Simulation summary

| Formula | Space group | System | observed | Method | Result |
|---|---|---|---|---|---|
| C9Fe3O9Te2 | P-1 | at 1 GPa | - | r2SCAN+rVV10+SOC | theoretical smallest valence-to-conduction band gap at the same k-point 1.973 eV |
| Sr2ZrIrO6 | C2/m | - | - | GGA-PBEsol | isotropic aggregate V_S 2.648 km/s; θ_D from elastic constants 379.5 K |
| Sc4CSeS2 | Cccm | - | - | GGA-PBEsol | polycrystalline longitudinal sound velocity 6.952 km/s; isotropic aggregate V_S 4.118 km/s; θ_D from elastic constants 531.0 K |
| SrCaIrRh3 | R3m | +1% biaxial strain in the (11-20) plane | - | vdW-DF | theoretical energy gap 0.00 eV |
| Ba2UAu2S5 | C2/m | - | - | GGA-PBEsol | θ_D from elastic constants 180.9 K |
| beta-indium monoselenide | - | - | band gap 1.34 eV (as the energy of the lowest free exciton, at 17 K, by optical absorption, on a single crystal) | B3PW91 | theoretical smallest valence-to-conduction band gap at the same k-point 1.582 eV |
| UCd2O5 | C2/c | - | - | r²SCAN | harmonic average of the effective mass of holes over crystal directions 2.287 m0 |
| NbW4PtAl2 | Pm | - | - | rVV10 | theoretical energy gap 0.00 eV |
| Ru4IrCo | P3m1 | -0.8% uniaxial strain along [11-20] | - | BEEF-vdW | mean atomic volume 13.6 Å³ per atom |
| KAg2SbCl6 | R3 | - | - | WC | enthalpy of formation -1.01 eV per atom |
| C4H8CuN2O4 | P2_1/c | at 6 GPa | - | MN15 | total magnetic moment per atom 0.05 μ_B/atom |
| Ge2Sn3ZnO6 | P4mm | at 1 GPa | - | r2SCAN+rVV10 | m_e* 0.36 m0 |
| CeRuBiO | P4/nmm | - | - | MACE-MPA-0 (machine-learned potential) | bulk modulus 100 GPa |
| Cd3MnTe4 | R3m | no spin | - | GGA-PBEsol | energy relative to the FM-initialized state 1799 meV per Mn atom |
| LiNCO | R3m | - | - | GGA-PBEsol | ρ 1.901 g cm⁻³; mean nearest-neighbor separation 1.438 Å; length of lattice vector a 3.223 Å; lattice constant c 14.26 Å; mean Li-site bond distance (CN = 6) 2.199 Å |
| BaSe | P63/mmc | - | BaSe (phase not stated): smallest direct gap 3.66 eV (2 K, at X) | HSE12s | theoretical smallest valence-to-conduction band gap at the same k-point 2.785 eV |